Q: What does MACE-MPA-0 (machine-learned potential) give for monoclinic Hf₂ZrSiSe₈ in Cm, #8?
A: The V/N is 28 Å3/atom.

Task: estimate the PET-OMat-S (machine-learned potential) result for Fe2CoCu in I4/mmm.
Answer: V/N 12 Å3/atom

Task: estimate the DFT-LDA result for tetragonal AgBiGe₂P₄ in I4̄, #82 (-1% (001) biaxial strain).
Answer: V/N 22 Å3/atom

Task: estimate the PET-OMat-S (machine-learned potential) result for orthorhombic InGaSTe in Fmmm, #69 (at a pressure of 4 GPa).
Answer: V/N 25 Å3/atom

Q: What does GFN1-xTB (tight binding) give for orthorhombic NbWMo₂S₈ in Imm2, #44 (-0.5% (010) biaxial strain) (remark: doubtful: it relaxed to a cell whose proportions differ from the given one's by over 8%)?
A: The V/N is 17 Å3/atom.

Task: estimate the DFT (PBE) result for In2PtBi2 in C2/c.
Answer: V/N 26 Å3/atom

Q: What does MACE-MPA-0 (machine-learned potential) give for monoclinic TaSbO₅ in P2/m, #10?
A: The V/N is 14 Å3/atom.

Task: estimate the SevenNet-0 (machine-learned potential) result for tetragonal MnPtAl₄ in I4/mmm, #139.
Answer: V/N 16 Å3/atom

Task: estimate the r2SCAN+D4 result for γ-trisilicon tetranitride in Fd3̄m, #227.
Answer: V/N 8 Å3/atom
When Si3N4 (P63/m) is measured, the volume is 10.39 Å³/atom (200 K, diffraction).

Task: estimate the DFT (PBE) result for orthorhombic NaBiRu₂O₆ in Cmm2, #35.
Answer: V/N 12 Å3/atom

Task: estimate the DFT (PBE) result for orthorhombic RhCo₄Al₇ in Pmmm, #47.
Answer: V/N 15 Å3/atom

Task: estimate the SevenNet-0 (machine-learned potential) result for brookite TiO2 in Pbca (+3% biaxial strain in the (100) plane).
Answer: V/N 11 Å3/atom
Experiment gives unstrained TiO2 (Pbca) a volume of 10.72 Å³/atom (diffraction).

Q: What does PBE+D3 give for CaPbSn2O6 in I-42m?
A: The V/N is 14 Å3/atom.

Q: What does DFT-LDA give for orthorhombic lead zirconium oxide (PbZrO₃) in Amm2, #38 (+1.6% (010) biaxial strain)?
A: The V/N is 14 Å3/atom.
In the lab, unstrained PbZrO3 (Amm2) shows a volume of 14.36 Å³/atom (diffraction).

Q: What does r2SCAN meta-GGA give for tetragonal tungstic oxide (WO₃) in P4̄2₁m, #113 (+2.4% (001) biaxial strain)?
A: The V/N is 14 Å3/atom.
Measurements on unstrained WO3 (P21/c) find a volume of 13.22 Å³/atom (diffraction).

Q: What does MACE-MPA-0 (machine-learned potential) give for orthorhombic ordered TiGa₀.₂₅Al₀.₇₅ in Pmmm, #47 (+1.5% (010) biaxial strain)?
A: The V/N is 16 Å3/atom.

Q: What does DFT (PBE) give for InGaAs2 in P3m1?
A: The V/N is 27 Å3/atom.

Task: estimate the PET-OMAD-S+D3(BJ) (machine-learned potential) result for orthorhombic BaPbTi₂O₆ in Amm2, #38 (-1.5% (001) biaxial strain).
Answer: V/N 12 Å3/atom

Task: estimate the r2SCAN meta-GGA result for cubic Ta₄InTe₄Se₄ in F4̄3m, #216.
Answer: V/N 26 Å3/atom

Q: What does DFT (PBEsol) give for trigonal Ga₂AlSb₃ in P3m1, #156 (+1% (101̄0) biaxial strain)?
A: The V/N is 29 Å3/atom.

Q: What does DFT (PBE) give for orthorhombic InGaNSb in Pmm2, #25?
A: The V/N is 22 Å3/atom.

Task: estimate the SevenNet-l3i5 (machine-learned potential) result for MnPd in R-3m (remark: not the ground state).
Answer: V/N 13 Å3/atom
In the lab, MnPd (P4/mmm) shows a volume of 14.84 Å³/atom (diffraction).

Task: estimate the PET-OMat-S (machine-learned potential) result for monoclinic ordered CsCl₀.₅Br₀.₅ in C2/m, #12.
Answer: V/N 47 Å3/atom

Q: What does r2SCAN+rVV10 give for CdZnSn2O6 in R3 (R3 order with 54% unlike pairs)?
A: The V/N is 12 Å3/atom.